| formula | space group | theory | result | experimental value |
|---|---|---|---|---|
| In3CrF6 | P4/mnc | hybrid DFT (HSE06) | theoretical least direct gap 3.25 eV | - |
| monoclinic GdICl2 | C2/m, No. 12 | r2SCAN+rVV10 | theoretical least direct gap 3.13 eV; theoretical band gap with spin-orbit coupling 2.75 eV | - |
| tetragonal Zn4MnTe5 | I-4, No. 82 | hybrid DFT (HSE06) | theoretical least direct gap 2.54 eV; theoretical band gap with spin-orbit coupling 2.31 eV | - |
| trigonal BiB2O4F | P32, No. 145 | GW (G₀W₀@r2SCAN) | theoretical least direct gap 6.93 eV; quasiparticle weight at valence top 0.79; quasiparticle weight at conduction bottom 0.84; theoretical band gap with spin-orbit coupling 6.03 eV; theoretical least direct gap with spin-orbit coupling 6.05 eV | band gap 4.43 eV (powder, 295 K, UV-Vis diffuse reflectance) |